Calculated properties

At the optB88-vdW level, Sc2B2O4SeS in #8 shows a volume of 16 Å³/atom.
At the BEEF-vdW level, LuGeNO2 in Imma shows a volume of 11 Å³/atom.
According to vdW-DF3-opt2, CaAgCu4 in #216 has a volume of 15 Å³/atom.
At the DFT-r2SCAN level, Cu2InGaSe2S2 in Fmm2 (-2.25% uniaxial strain along [010]) shows a volume of 21 Å³/atom.
Experimentally, CaZnSn (P63mc) at ambient pressure has a volume of 23.86 Å³/atom (diffraction). At the DFT-PBEsol level, CaZnSn in #186 (P = 0.5 GPa) shows a volume of 23 Å³/atom.
According to optPBE-vdW, NaLaYAg in #99 has a volume of 30 Å³/atom.
At the r2SCAN+rVV10 level, Nb4Ni in Fmmm shows a volume of 16 Å³/atom.
At the PET-OMat-S (machine-learned potential) level, Mg3HgSe2Te2 in P3m1 shows a volume of 31 Å³/atom.
At the DFT-PBEsol level, WPt in #51 shows a volume of 15 Å³/atom.
According to DFT-PBEsol, Co2FeSn in P4/mmm has a volume of 13 Å³/atom.
At the SG4 level, CaMgAu2Sn in #22 shows a volume of 23 Å³/atom.
In the lab, InP (F-43m) shows a volume of 25.27 Å³/atom (diffraction). According to DFT-r2SCAN, InP in #36 has a volume of 26 Å³/atom.
Measurements on unstrained FePt (P4/mmm) find a volume of 13.70 Å³/atom (diffraction). According to PET-OMat-S (machine-learned potential), L10 FePt in P4/mmm (+3% uniaxial strain along [100]) has a volume of 14 Å³/atom.
At the DFT-HSE06 level, In3AlN3Sb in #8 shows a volume of 18 Å³/atom.
According to PET-OMat-S+D3(BJ) (machine-learned potential), Sc4N2O3 in #12 has a volume of 12 Å³/atom.
According to MACE-MPA-0 (machine-learned potential), Ni2Pt2Al in #12 has a volume of 13 Å³/atom.